CuCo₂Ni [P6̄m2] by EAM (force field) (remark: without LO-TO splitting) → highest zone-center phonon 306 cm⁻¹
Mg3Zn [Pm-3m] by PET-OMat-S (machine-learned potential) → volume 20.2 Å³ per atom
PtTe₂ (platinum ditelluride), two-dimensional crystal, +2% biaxial strain in its plane by revPBE → lowest optical phonon at the zone centre (negative if imaginary) 120.4 cm⁻¹
Cd₂Zn₂S₃Se [P3m1] by r2SCAN → elastic constant C13 43.53 GPa, elastic constant C33 118.6 GPa, elastic constant C44 18.46 GPa, Poisson's ratio (Hill average) 0.344, longitudinal speed of sound in a polycrystal 4.461 km/s, transverse speed of sound in a polycrystal 2.178 km/s
NiGeC [F-43m], on the lattice of NiSiC by MACE-MPA-0 (machine-learned potential) → lowest optical phonon at the zone centre (negative if imaginary) 148.2 cm⁻¹
Pb₂Zn₂TeSe₃ [Fmm2] by PET-OMat-S (machine-learned potential) → lowest optical phonon at the zone centre (negative if imaginary) 38.91 cm⁻¹
In₃PAsSb [Pm] by MACE-MPA-0 (machine-learned potential) → shear modulus (Hill average) 19.55 GPa, Young's modulus (Hill average) 51.88 GPa, Poisson's ratio (Hill average) 0.327, Vickers hardness (empirical estimate) 2.952 GPa, longitudinal speed of sound in a polycrystal 3.834 km/s, transverse speed of sound in a polycrystal 1.945 km/s
GaAlN2 [Ima2] by LDA (remark: doubtful: it includes the strain energy of another functional's geometry) → energy relative to the R3m order -2.792 meV/atom
ordered IrGe₀.₁₂₅Si₀.₈₇₅ [R3] by MACE-MPA-0 (machine-learned potential) → formation energy -0.54 eV per atom
SrHfO₃ (strontium hafnate) [P4/mbm] by PBE (remark: doubtful: it includes the strain energy of another functional's geometry) → energy relative to the Cmcm structure 7.97 meV/atom
La₂FeVS₆ [Fm3̄m] by HSEsol → calculated band gap 0.00 eV
HfAlTaN3 [P3m1] by LDA → density 11.85 g/cm³, mean distance to the nearest neighbour 2.104 Å, lattice constant a 3.033 Å, lattice constant c 7.535 Å, mean distance from the Al site to its 6 nearest neighbours 2.073 Å
Hg2BiBr [P3m1] by MACE-MPA-0 (machine-learned potential) → volume 33.7 Å³ per atom
LiSbS₂ [C2/c] by PBEsol → volume 19.7 Å³ per atom
AgP₂BiSe₆, two-dimensional crystal, -3% biaxial strain in its plane by PW91 (remark: doubtful) → ionization energy 5.64 eV
Mn₂FeTe₃ [R3̄c], at 8 GPa by r2SCAN+rVV10 → density of states within about 0.4 eV of the Fermi level 0.804 states/eV per atom, spin polarisation near the Fermi level -32.06 %, largest spin moment on one atom 2.896 μB
MnFePtNi [Pmmm] by LDA (VWN) (remark: doubtful) → mean Fermi velocity 2.609 10⁵ m/s
WTa₃Se₂Te₆ [P3m1] by rev-vdW-DF2 (remark: doubtful) → density of states within about 0.4 eV of the Fermi level 0.628 states/eV per atom
MoTe₂ (molybdenum ditelluride), two-dimensional crystal by PBE0@PBE → calculated band gap 2.28 eV
GeSn₂C₂ [Imm2], at 1.5 GPa by LDA → volume 16.6 Å³ per atom
GaInO3 [R3c], +1.5% biaxial strain in the (0001) plane by WC → volume 11.4 Å³ per atom; vs measured: unstrained GaInO3 (P63/mmc): volume 11.42 Å³/atom (diffraction)
SnSi₁₁ [P3m1] by r2SCAN → density 2.797 g/cm³, mean distance to the nearest neighbour 2.378 Å, lattice constant a 3.890 Å, lattice constant c 19.37 Å, mean distance from the Sn site to its 4 nearest neighbours 2.517 Å
MoReP₂Br₂ [P6̄m2] by PBE+D3(BJ) → volume 17.9 Å³ per atom
WSi₂ (tungsten disilicide) [P6/mmm] by WC → density of states within about 0.2 eV of the Fermi level 0.429 states/eV per atom, mean Fermi velocity 7.931 10⁵ m/s, energy relative to the P6222 structure 614.5 meV/atom